DFT results

Compound; Symmetry; System; Theory; Remark; Calculated energy band gap [eV]; measured
calcium metagermanate wollastonite; P-1; -; r2SCAN+rVV10; -; 4.2; -
RbSbBr2F2; P21/m; -; hybrid DFT (HSE06); -; 4.2; -
Ti3CaBa2O9; Pmm2; -; hybrid DFT (HSE06); -; 3.5; -
CZTS; Pc; -; hybrid DFT (HSE06); -; 1.3; -
SiNCl; Pmmn; -; hybrid DFT (HSE06); -; 3.3; -
Tl3SbO3; P63; -; DFT (r2SCAN); -; 1.9; -
tetradymite Bi2Te2S; R-3m; -; DFT (r2SCAN); -; 0.8; band gap = 0.22 eV (polycrystal, from the Seebeck coefficient against temperature)
SI2; P42nm; -; hybrid DFT (HSE06); -; 0.9; -
ordered SClI; C2/c; -; rev-vdW-DF2; -; 1.4; -
MgNa2Cl4; Pc; no spin; DFT (r2SCAN); -; 5.4; -
NbHTe2; R3m; -; hybrid DFT (HSE06); -; 1.5; -
ZnRb6Te4; P63mc; -; an optimally tuned hybrid with spin-orbit coupling; -; 3.0; -
Ac2BiTe; R-3m; -; DFT (r2SCAN); -; 0.0; -
AlGaBa2H9F; R3; -; DFT (r2SCAN); -; 3.6; -
CsErCdTe3; Cmcm; -; hybrid DFT (HSE06); 4f levels left out; 2.3; -
Hf3Ba5Sb2O15; Cmcm; -; hybrid DFT (HSE06); -; 3.3; -